{"formula": "rutile SnO2", "case": "+1.2% uniaxial strain along [001]", "lab value": "unstrained SnO2 (P42/mnm): volume = 11.92 Å³/atom (diffraction)", "xc": "LDA", "V/N [Å^3/atom]": 12}
{"formula": "hexagonal RaS", "sg": "P63/mmc, No. 194", "xc": "r2SCAN+D4", "V/N [Å^3/atom]": 35}
{"formula": "cubic La3SnP4", "sg": "Pm-3m, No. 221", "xc": "r²SCAN", "V/N [Å^3/atom]": 27}
{"formula": "monoclinic KRbAuBr3F", "sg": "Pm, No. 6", "xc": "HSE06", "V/N [Å^3/atom]": 31}
{"formula": "tetragonal NaMgSb", "sg": "P4/nmm, No. 129", "lab value": "volume = 27.57 Å³/atom (diffraction)", "xc": "r²SCAN", "V/N [Å^3/atom]": 27}
{"formula": "K3RbCl4", "sg": "Cmmm", "xc": "r²SCAN", "V/N [Å^3/atom]": 32}
{"formula": "famatinite-type Cu3AsSe4", "case": "-0.8% uniaxial strain along [001]", "xc": "PBEsol", "V/N [Å^3/atom]": 21}
{"formula": "tetragonal SrCu2O2", "sg": "I41/amd, No. 141", "case": "+1.6% uniaxial strain along [110]", "xc": "CHGNet 0.3.0 (machine-learned potential)", "V/N [Å^3/atom]": 15}
{"formula": "hexagonal SiSn", "sg": "P-6m2, No. 187", "case": "+1.6% biaxial strain in the (0001) plane", "xc": "MACE-MPA-0 (machine-learned potential)", "V/N [Å^3/atom]": 28}
{"formula": "tetragonal Nb3Mo5", "sg": "P4mm, No. 99", "xc": "PET-MAD-S 1.6 (machine-learned potential)", "V/N [Å^3/atom]": 17}
{"formula": "tetragonal SrAu5Zn", "sg": "I-4m2, No. 119", "xc": "r²SCAN", "V/N [Å^3/atom]": 20}
{"formula": "trigonal ZrHfNbN3", "sg": "P3m1, No. 156", "case": "-0.75% biaxial strain in the (0001) plane", "xc": "r2SCAN+SOC", "V/N [Å^3/atom]": 11}